- Sc2SSeTe in R3m: PBE+D3(BJ) theoretical min. direct gap 1.328 eV
- ScInN2 (scandium indium nitride) in C2/m, (001) in-plane biaxial strain of -1%: PET-MAD-S 1.6 (machine-learned potential) E_strained − E_unstrained 2.907 meV per atom, avg. in-plane stress (+ = tension) -3.960 GPa
- HgZnS2 (mercury zinc sulfide) in P3m1: Stillinger-Weber (force field) volume per atom 22.3 Å³ per atom
- MnSe2O6 in P2_1/c, under uniaxial strain of +3% in the [001] direction: LAK reciprocal of the direction-averaged inverse hole effective mass 2.562 m_0, highest spin magnetic moment among all atomic sites 2.894 Bohr magnetons
- zinc-blende GaBi in F-43m: PET-OMat-S (machine-learned potential) shear modulus (VRH average) 18.56 GPa, isotropic Young's modulus in the Voigt–Reuss–Hill (VRH) scheme 47.45 GPa, c11 52.40 GPa, c12 27.33 GPa, c44 24.15 GPa, ν_VRH 0.278
- Ga2AlBAs4 in P3m1, [1-100] axis strained by -4.5%, remaining dimensions unchanged: DFT (PBEsol) (remark: doubtful: the gap is so narrow that the bands may be crossed or inverted) theoretical bandgap energy 0.02 eV
- TlGa3AlP5 (thallium gallium aluminum phosphide) in R3m: DFT (PBEsol) E_f -0.28 eV atom⁻¹
- 1T-HfS2 in P-3m1, +3% biaxial strain in the (0001) plane, other dimensions held: PBE+D3(BJ) (remark: without LO-TO splitting) highest phonon wavenumber at q = 0 (without LO–TO splitting) 315 cm-1; vs expt.: unstrained HfS2 (1T, P-3m1): highest zone-centre phonon = 340.2 cm⁻¹ (300 K, Raman scattering)
- Ba2SrNb3O9 (barium strontium niobium oxide) in P-3m1: SevenNet-l3i5 (machine-learned potential) volume per atom 14.1 Å³ per atom
- HfVMn in Imma, -1% uniaxial strain along [001]: PET-OMat-S (machine-learned potential) E_strained − E_unstrained 0.573 meV per atom, uniaxial stress (tension positive) -1.177 GPa
- SnSi7C8 in Pm: DFT (r2SCAN) minimum optical phonon frequency ω_min at the Γ point (imaginary modes negative) 126.9 cm-1, mean electronic dielectric constant ε∞ 6.962, directionally averaged long-wavelength refractive index 2.639
- CSiO4 in P-6m2: hybrid DFT (HSE06) theoretical bandgap energy 7.40 eV